With revPBE, we obtain for Heusler MnCo2Ge a site-resolved spin magnetic moment of Co of 1.02 Bohr magnetons and a site-resolved spin magnetic moment of Mn of 3.02 Bohr magnetons. In experiments on it, the ordered moment is 0.93 μB (for Co, XMCD) and the ordered moment is 3.61 μB (for Mn, spin moment, neutron scattering).
Calculations on ScOs2 (P63/mmc) with r2SCAN+D3 yield a formation energy from the elements of -0.42 eV/atom.
With HSE, we obtain for phenakite (beryllium silicate) an ε_∞ of 2.71.
With GGA-PBEsol, we obtain for orthorhombic AgCs2F4 (Cmce) a computed smallest direct band-gap energy E_g,dir of 0.44 eV.